DFT results

ordered AsSbSe$_{0.5}$S$_{1.5}$Te, free-standing 2D crystal by DFT-HSE06 → calculated band gap 1.50 eV
Ge2BiGaTe5 (space group P3m1), +3% uniaxial strain along [1-100], other dimensions held by r2SCAN+rVV10 → calculated band gap 0.00 eV
SnHfSi$_{2}$O$_{8}$ (space group I-4m2) by DFT-PBEsol → calculated band gap 2.57 eV
PbHfSrBaO$_{6}$ (space group Pmm2), in the BaSrHfTiO$_{6}$ lattice by DFT-PBE → calculated band gap 2.53 eV
HgPb$_{2}$I$_{6}$ (space group P3m1) by HSE06@PBE → calculated band gap 1.89 eV
NbTl$_{6}$AsSe$_{8}$ (space group P-43m) by HSE06@PBE → calculated band gap 1.52 eV
ordered In$_{0.5}$Ga$_{0.5}$S$_{0.5}$Se$_{0.5}$, free-standing 2D crystal, biaxial in-plane strain ε = +0.5% by GLLB-SC → calculated band gap 2.79 eV
Al$_{2}$GaSb$_{3}$ (space group Imm2), uniaxially strained by +2.25% along [010] by HSE06@PBE → calculated band gap 1.27 eV
GeZnTe$_{2}$ (space group I4/mcm) by DFT-PBE → calculated band gap 0.00 eV
PtCo$_{3}$Fe$_{4}$ (space group P4/mmm), in the Fe$_{4}$Co$_{3}$Ni lattice by DFT-PBE → calculated band gap 0.00 eV
SnPbCs$_{2}$I$_{6}$ (space group P4/m) by r2SCAN+rVV10 → calculated band gap 0.81 eV; vs observed: SnPbCs2I6 (alloy, Pnma): band gap 1.35 eV (film, optical absorption onset)
beta-PbCsI$_{3}$ by GW (G0W0@PBE) → calculated band gap 2.09 eV
ordered Sn$_{0.5625}$Si$_{0.4375}$ (space group Cm) by HSE03 → calculated band gap 0.29 eV
AlN by DFT-HSE06 → calculated band gap 5.55 eV; vs observed: band gap 6.28 eV (hexagonal, 0 K)
GeSi$_{5}$ (space group I-4m2), (110) biaxial strain, ε$_{∥}$ = -1.5%, ε$_{⊥}$ = 0 by r2SCANh → calculated band gap 1.06 eV
ordered NaBr$_{0.75}$Cl$_{0.25}$ (space group Pm-3m) by DFT-HSE06 → calculated band gap 5.51 eV